First-principles data

## Mn₂Al₃ (space group I4/mmm)
r2SCAN+rVV10 results
magnetic moment: 0.00 μB per atom

## Hf₃P₄ (space group P4/mmm)
r2SCAN+rVV10 results
mean atomic volume: 17.7 Å3/atom

## LiFeSe₂ (space group Cm)
DFT-HSE06 results
magnetic moment: 0.00 μB per atom

## LaPO₄ (space group I4₁/a), no spin
r2SCAN+rVV10 results
mean atomic volume: 12.3 Å3/atom
measured: LaPO4 (P21/c): volume 12.74 Å³/atom (diffraction)

## Fe₁₃Si₂(011) slab (space group P1̄)
DFT-r2SCAN results
surface energy: 2.40 J m-2

## PbS (space group P6₃/mmc)
r2SCAN+rVV10 results
magnetic moment: 0.00 μB per atom

## VO (space group Pmmn)
HSEsol results
mean atomic volume: 9.5 Å3/atom
measured: VO (Fm-3m): volume 8.74 Å³/atom (diffraction)

## CaZn₃S₄ (space group I4̄2m)
DFT-r2SCAN results
magnetic moment: 0.00 μB per atom

## CuAlS2 (space group Pmc21)
DFT-HSE06 results
computed bandgap: 2.94 eV
measured: CuAlS2 (I-42d): band gap 3.45 eV

## Si₂CNF (space group P3m1)
DFT-r2SCAN results
density: 2.96 g/cc
energy above the convex hull of competing phases: 136 meV per atom
atomization energy per atom: 5.82 eV atom⁻¹

## CuCo3O4 (space group C2/m)
r2SCAN+U results
magnetic moment: 0.00 μB per atom

## K₂LiSb₃O₉ (space group P3̄)
DFT-r2SCAN results
density: 4.54 g/cc
energy above the convex hull of competing phases: 75 meV per atom
atomization energy per atom: 4.14 eV atom⁻¹

## AuVCl₆ (space group P1̄)
r2SCAN+U+rVV10 results
largest local moment: 1.72 μ_B
magnetization: 0.00 T
E(lowest non-FM order) − E(FM): -6 meV per magnetic atom

## MnRu (space group Pm-3m), (210) surface
DFT-r2SCAN results
surface energy: 2.58 J m-2

## NiCdZn (space group Imma)
r2SCAN+rVV10 results
mean atomic volume: 14.3 Å3/atom

## CoMn2O5 (space group P21)
r2SCAN+U results
largest local moment: 2.61 μ_B
magnetization: 0.42 T
E(lowest non-FM order) − E(FM): -35 meV per magnetic atom

## LuScVFe₃(101̄0) slab (space group P6₃mc)
DFT-r2SCAN results
work function Φ: 3.14 eV

## Mn₆Fe₁₇O₃₂ (space group P1̄)
r2SCAN+U results
density: 4.86 g/cc

## Cu3Cr2F17 (space group C2/m)
r2SCAN+U+rVV10 results
magnetic moment: 0.00 μB per atom

## Mn₂Ge (space group P4/nmm)
DFT-r2SCAN results
largest local moment: 3.78 μ_B
magnetization: 0.00 T
Fermi-level spin polarization magnitude: 0.00 %
E(lowest non-FM order) − E(FM): -29.2 meV per magnetic atom

## K₂Ca(SO₄)₂·H₂O (space group P2₁/m)
DFT-HSE06 results
computed bandgap: 7.60 eV

## As2O3 (space group P-421c)
HSE06+D3 results
mean atomic volume: 19.7 Å3/atom
measured: As2O3 (P21/c): volume 15.74 Å³/atom (diffraction)

## NH₄Cu₂F₅·NH₃ (space group Cc)
r2SCAN+rVV10 results
magnetic moment: 0.00 μB per atom

## Sc₂B (space group P3̄m1)
DFT-r2SCAN results
density: 2.60 g/cc
atomization energy per atom: 4.81 eV atom⁻¹
DOS at the Fermi level: 0.683 per eV per atom

## Li2Pt5Al (space group Immm), (110) surface
DFT-r2SCAN results
surface energy: 1.67 J m-2

## Fe₂(SO₄)₂(OH)₂·7H₂O (space group P1)
r2SCAN+U+rVV10 results
formation enthalpy: -1.27 eV atom⁻¹

## Ta₃MoFe₈ (space group R3m)
DFT-r2SCAN results
formation enthalpy: -0.04 eV atom⁻¹

## LiMn₄Ir₂Pt₄Cu (space group P4/mmm)
DFT-r2SCAN results
largest local moment: 3.79 μ_B
magnetization: 0.00 T
Fermi-level spin polarization magnitude: 0.00 %
E(lowest non-FM order) − E(FM): -195 meV per magnetic atom

## Na₃Fe₅O₁₂ (space group I4₁/acd)
r2SCAN+U results
magnetic moment: 0.15 μB per atom

## Ru₃GaGe₂(103) slab (space group P4/mmm)
DFT-r2SCAN results
work function Φ: 4.77 eV

## PtAlCrSe₄ (space group P3m1)
r2SCAN+rVV10 results
computed bandgap: 0.00 eV

## CsNa3S10 (space group P21/c)
DFT-HSE06 results
formation enthalpy: -0.58 eV atom⁻¹